DFT results

Compound & Space group & Case & Theory & Remark & Result & observed \\
\hline
K2SrH2Cl2 & P4/mmm & at 4 GPa & PET-OMAD-S+D3(BJ) (machine-learned potential) & - & V/N 23 Å³/atom & - \\
HfSiC₂ & P3m1, #156 & - & GGA-PBE & - & V/N 13 Å³/atom & - \\
CrO3 & Ama2 & - & r²SCAN+D3(BJ) & doubtful & direction-averaged hole mass mh (harmonic mean) 2.208 m_0 & - \\
Al & Fm-3m & - & RPBE & - & bulk elastic modulus 80 GPa & bulk modulus 72 GPa (fcc, isothermal) \\
Ga2PAs & Cm & - & PBEsol+D3(BJ) & - & direction-averaged hole mass mh (harmonic mean) 0.119 m_0 & - \\
Zr₄Al₃C₆ & P6₃/mmc, #194 & -3% uniaxial strain parallel to [0001] & r²SCAN & - & V/N 12 Å³/atom & - \\
Hf₃AlN & Cmcm, #63 & +2.25% biaxial strain parallel to (001) & GGA-PBE & - & lattice parameter along the a axis 3.392 Å; length of lattice vector b 11.64 Å; lattice parameter c 8.751 Å; mass density 11.08 g/cm^3; average nearest-neighbor distance 2.387 Å; min. N–1NN distance 2.251 Å & unstrained Hf3AlN (phase not stated): density 11.2 g/cm³ (ceramic) \\
CsCNS & Pnma, #62 & +2.4% [010]/[001] shear strain & GGA-PBEsol & doubtful & direction-averaged hole mass mh (harmonic mean) 4.213 m_0 & - \\
FeCoPtNi & Pmmm, #47 & - & GGA-PBE & without LO-TO splitting & highest optical phonon frequency at Γ 239 cm-1 & - \\
GdLaPd₄ & F4̄3m, #216 & -1% biaxial strain parallel to (001) & PET-OMat-S (machine-learned potential) & - & energy relative to the unstrained structure 1.439 meV atom⁻¹; half-trace of the in-plane stress tensor (compression negative) -1.195 GPa & - \\
Zn₂SSe & P4̄m2, #115 & - & MACE-MPA-0 (machine-learned potential) & - & bulk elastic modulus 63 GPa & - \\
SnS & - & 2D sheet & DFT-LDA & - & wavenumber of the lowest-lying optical phonon at the Brillouin zone centre (negative if imaginary) 50.45 cm-1 & - \\
PdAg2Sn & Fm-3m & on the lattice of PdNi2Sn & DFT-LDA & - & density of states within about 0.2 eV of the Fermi energy 0.264 states/eV per atom; Fermi velocity averaged over the Fermi surface 12.12 10⁵ m/s & - \\
PbSi₃Ge₄ & Pmm2, #25 & - & PET-OMAD-S (machine-learned potential) & - & V/N 23 Å³/atom & - \\
In₇P₆As & Imm2, #44 & -0.5% uniaxial strain parallel to [001] & GGA-PBE & - & d_max from P to its first coordination shell 2.586 Å; mean ε_trans 0.172 % & - \\
RuPd & R3̄m, #166 & - & revTPSS & - & density of states within about 0.2 eV of the Fermi energy 1.396 states/eV per atom; Fermi velocity averaged over the Fermi surface 3.870 10⁵ m/s & - \\
defect chalcopyrite ZnGa₂S₄ & - & - & GGA-PBEsol & - & calculated lowest direct band-gap energy E_dir 2.361 eV & - \\
PtPdSe₂S₂ & P2₁, #4 & +1.5% uniaxial strain parallel to [100] & DFT-LDA & doubtful: it relaxed to a cell whose proportions differ from the given one's by over 8% & energy relative to the unstrained structure 1.301 meV atom⁻¹; uniaxial stress (tension positive) 1.468 GPa & - \\
Li3VO4 & Pmn21 & - & GGA-PBE & - & lattice parameter along the a axis 6.349 Å; length of lattice vector b 5.473 Å; lattice parameter c 5.003 Å; mass density 2.594 g/cm^3; average nearest-neighbor distance 1.821 Å; min. V–1NN distance 1.726 Å & a = 6.336, b = 5.456, c = 4.96 Å (powder X-ray diffraction, on the paper's own axes) \\
TaMoSe₃Te & P3m1, #156 & - & DFT-LDA & - & V/N 21 Å³/atom & - \\
LaNi₂Zn & P6₃/mmc, #194 & - & MACE-MPA-0 (machine-learned potential) & - & ΔHf -0.3 eV per atom & - \\
HfTiMoS₆ & - & 2D sheet & GGA-PBE & doubtful & WF 5.7 eV & - \\
NbWMo₂Se₈ & Pmm2, #25 & - & rev-vdW-DF2 & without LO-TO splitting & highest optical phonon frequency at Γ 322 cm-1 & - \\
W₂GeSiO₈ & P3m1, #156 & - & GGA-PBEsol & - & ΔHf -1.7 eV per atom & - \\